tetragonal B1 Ba1 Ir2 P1 [I4mm] | PBEsol with the coupling to phonons | γ 3.36 mJ/(mol K²)
rhombohedral hafnium zirconium nitride Hf3Zr3N [R3] | DFT-r2SCAN | density ρ 9.72 g/cm3 | E_hull (compound itself excluded from the hull) 15 meV atom⁻¹ | cohesion energy 6.45 eV/atom | DOS at the Fermi level 0.76 per eV per atom
hexagonal Cs-Ba-Bi compound CsBaBi [P63/mmc] | DFT-HSE06 | calculated bandgap energy 0.86 eV
orthorhombic lithium aluminum chloride LiAlCl4 [Pmn21] | DFT-r2SCAN | cell volume per atom 26.1 Å³ per atom; vs expt.: LiAlCl4 (P21/c): volume 24.63 Å³/atom (diffraction)
tetragonal lutetium rhenium telluride Lu4ReTe2 [I4/mcm] | DFT-PBEsol | ΔHf -0.76 eV/atom
aluminum arsenide AlAs | r2SCAN+rVV10 | ΔHf -0.61 eV/atom; vs expt.: formation enthalpy -116.32 kJ/mol (298.15 K)
rhombohedral S1 Sb4 Te2 [R-3m] | rev-vdW-DF2 | net magnetic moment μ 0.00 μ_B/atom
cubic calcium rhodium hydride CaRhH3 [Pm-3m] | linear response in PBEsol | electron-phonon mass enhancement parameter λ 0.15
cubic As4 Si1 Sr4 [P-43m], spin-restricted | r2SCAN+rVV10 | ΔHf -1.09 eV/atom
LaPtSi [I41md] | DFT-r2SCAN | cell volume per atom 22.2 Å³ per atom
AgLaOI2 [P4/nmm], temperature: 300 | Boltzmann equation in PET-MAD, on a structure that the potential relaxed and DFT didn't | mean LTC at 300 K (phonon Boltzmann equation, machine-learned force field) 1.27 W/m·K | κL along the highest-κL direction (BTE, MLIP, 300 K) 1.80 W/m·K | average lattice thermal conductivity without isotope scattering at 300 K from the Boltzmann transport equation with a machine-learned interatomic potential 1.27 W/m·K | average fractional linewidth Γ/ω at T = 300 K from the phonon BTE with an ML potential 7.9 % | proportion of lattice thermal conductivity due to interband phonon tunnelling at 300 K (Boltzmann transport, machine-learned interatomic potential) 6 % | proportion of heat-carrying phonon scattering due to 4-phonon interactions at 300 K (Peierls-Boltzmann equation, machine-learning force field) 14 %
2H-SnS2 [P-3m1] | r2SCAN+rVV10 | density ρ 4.39 g/cm3 | E_hull (compound itself excluded from the hull) -86 meV atom⁻¹ | cohesion energy 3.73 eV/atom; vs expt.: density 4.5 g/cm³ (288 to 298 K), cohesive energy 3.49 eV per atom (heats of formation)
Mg3V2B2O4 [R-3m] | DFT-r2SCAN | cell volume per atom 8.8 Å³ per atom
rhombohedral praseodymium platinum telluride Pr2Pt2Te [R-3m] | r2SCAN+rVV10, from the Fermi surface | average unscreened plasma frequency 0.54 eV
rhombohedral O15 Te3 W2 [R-3c] | a learned potential, at 300 K with vibrations, on a structure that the potential relaxed and DFT didn't | vibrationally corrected equilibrium volume at 300 K (machine learning interatomic potential) 11.73 Å³ per atom
orthorhombic sodium zirconium chloride Na2ZrCl6 [P212121] | r2SCAN+rVV10 | density ρ 2.51 g/cm3 | E_hull (compound itself excluded from the hull) -30 meV atom⁻¹ | cohesion energy 3.98 eV/atom; vs expt.: Na2ZrCl6 (P-3m1): density 2.34 g/cm³
cubic Li-Sc-Zr-Ru compound LiScZrRu [F-43m] | isotropic Eliashberg theory in PBEsol | isotropic Eliashberg Tc 0.4 K
trigonal barium calcium chloride BaCa2Cl6 [P-31m] | r2SCAN+rVV10 | net magnetic moment μ 0.00 μ_B/atom
trigonal holmium copper chloride HoCu3Cl6 [P31m] | DFT-HSE06 (remark: 4f levels left out) | calculated direct gap Eg^dir 4.23 eV
trigonal Al1 H1 Si1 Sr1 [P3m1] | DFT-r2SCAN (remark: without LO-TO splitting) | ω_max(Γ) 1287 cm-1
CsSb4O6I [P6/mmm] | r2SCAN+rVV10 | ΔHf -1.47 eV/atom
CuBr-IV [P4/nmm] | r2SCAN+D4 | minimum splitting between the top two valence bands near the VBM 0.00 eV | smallest principal effective mass of holes 1.40 m0 | maximum eigenvalue of the hole effective-mass tensor 2.30 m0 | splitting between the top two valence bands at the VBM 0.00 eV | electron effective mass averaged in the layer plane 0.27 m0; vs expt.: CuBr (F-43m): hole mass 1.4 m_e
tetragonal strontium cadmium bismuth antimonide SrCdBiSb [I4/mmm] | r2SCAN+rVV10 | net magnetic moment μ 0.00 μ_B/atom
tetragonal Zr-Ga compound ZrGa3 [I4/mmm] | DFT-r2SCAN | net magnetic moment μ 0.00 μ_B/atom